DFT results

According to PBE0, hexagonal cesium vanadium trichloride (remark: not the ground state) has an average volume per atom of 29.3 Å³ per atom. Measurements on CsVCl3 (P63/mmc) find a volume of 26.79 Å³/atom (diffraction).
According to PBEsol, CuPdP (P4/nmm) has an average volume per atom of 13.3 Å³ per atom.
At the MACE-MPA-0 (machine-learned potential) level, ordered In0.25Ga0.75As0.25Sb0.75 (Cm) shows an average volume per atom of 24.2 Å³ per atom.
At the vdW-DF-cx level, CdAgPt2In2 (P-4m2) shows an average volume per atom of 21.3 Å³ per atom.
According to r2SCAN, CaPd2Al (Pmmn) has an average volume per atom of 20.0 Å³ per atom.
According to AM05, SrN6 (Fddd) has an average volume per atom of 15.4 Å³ per atom.
At the SCAN level, SnSi3 (P-4m2) (-1.5% uniaxial strain along [100]) shows an average volume per atom of 23.0 Å³ per atom.
At the HSE06 level, HfMg5 (Cmmm) shows an average volume per atom of 22.1 Å³ per atom.
According to CHGNet 0.3.0+D3(BJ) (machine-learned potential), rhombohedral molybdenum(IV) sulfide (ε_biax = -2.4% in the (0001) plane) has an average volume per atom of 17.0 Å³ per atom. Measurements on unstrained MoS2 (R3m) find a volume of 17.61 Å³/atom (diffraction).
According to HISS, ordered Hf0.25Zr0.5Ti0.25N (Cmmm) has an average volume per atom of 11.2 Å³ per atom.
According to PBEsol, AcInF6 (R-3m) (pressure: 8 GPa) has an average volume per atom of 13.0 Å³ per atom.
According to PBEsol, V4GeTe8 (F-43m) has an average volume per atom of 24.3 Å³ per atom.